DFT results

Q: What does PET-OMat-S (machine-learned potential) give for VHfS4 in I-4?
A: The single-crystal elastic constant C44 is 7.15 GPa, the Voigt-Reuss-Hill Poisson ratio ν_VRH is 0.191, the aggregate compressional wave velocity VP is 2.206 km s⁻¹, the transverse wave speed cT in a polycrystalline solid is 1.363 km s⁻¹ and the Debye temperature (elastic) is 147.0 K.

Task: estimate the r²SCAN+D3(BJ) result for C28H30O2S2 in P-1 (at 3 GPa).
Answer: length of lattice vector a 4.622 Å, b-axis lattice constant 7.499 Å, lattice parameter c 14.40 Å, density 1.557 g/cm3, mean nearest-neighbour (NN) spacing 1.164 Å and minimum first-shell coordination distance d_min of S 1.693 Å
Experiment gives C28H30O2S2 (P-1) a = 5.118, b = 7.873, c = 15.815 Å (single crystal, 293 K, single-crystal X-ray diffraction, on the paper's own axes).

Task: estimate the DFT (r2SCAN) result for YAgPo2 in R-3m.
Answer: calculated energy gap 0.95 eV

Task: estimate the PBEsol+DMFT result for RuRhCo6 in Pmm2 (-1% biaxial strain in the (001) plane).
Answer: maximum dynamically screened moment of a d shell in the paramagnetic state 0.751 μB, maximum equal-time d-shell moment 1.621 μB and mass enhancement factor 1.974

Task: estimate the DFT (PBEsol) result for In5AgAuPd5 in Cm.
Answer: density 9.769 g/cm3, mean nearest-neighbour (NN) spacing 2.733 Å, length of lattice vector a 9.532 Å, b-axis lattice constant 5.591 Å, lattice parameter c 9.001 Å and angle β between the conventional lattice vectors a and c 90.57 °

Task: estimate the r²SCAN+D3(BJ) result for VSSe in Cm (in the ferromagnetic phase).
Answer: atomic volume 18.8 Å³ per atom

Task: estimate the r²SCAN0 result for ilmenite zinc metastannate (uniaxial ε_[0001] = -3%, ε⊥ = 0).
Answer: calculated lowest direct bandgap 4.744 eV
In experiments on unstrained ZnSnO3 (R-3), the optical gap is 3.7 eV (at an unstated temperature, by optical absorption).

Q: What does DFT (PBEsol) give for ordered Mg0.25Cd0.5Zn0.25Te in P-42m?
A: The single-crystal elastic constant C13 is 35.79 GPa, the single-crystal elastic constant C33 is 53.30 GPa, the single-crystal elastic constant C44 is 21.49 GPa, the Voigt-Reuss-Hill Poisson ratio ν_VRH is 0.338, the aggregate compressional wave velocity VP is 3.438 km s⁻¹ and the transverse wave speed cT in a polycrystalline solid is 1.702 km s⁻¹.

Task: estimate the MACE-MPA-0 (machine-learned potential) result for Cr3Co7 in C2/m.
Answer: ΔEf 0.06 eV per atom

Task: estimate the mBEEF result for Ni9CrSc2 in P4/mmm.
Answer: electronic density of states near the Fermi level (within about 0.4 eV) 0.882 states/eV per atom and highest spin magnetic moment among all atomic sites 2.421 μB

Task: estimate the hybrid DFT (HSE06) result for WC2 in R-3m.
Answer: Debye temperature (elastic) 594.5 K

Q: What does r²SCAN+D3(BJ) give for PtHf3S4Te4 in P2/m (ε_biax = +2% in the (100) plane)?
A: The electronic density of states near the Fermi level (within about 0.4 eV) is 0.240 states/eV per atom, the strain-induced change in total energy is 7.285 meV/atom and the mean in-plane stress (negative in compression) is 2.146 GPa.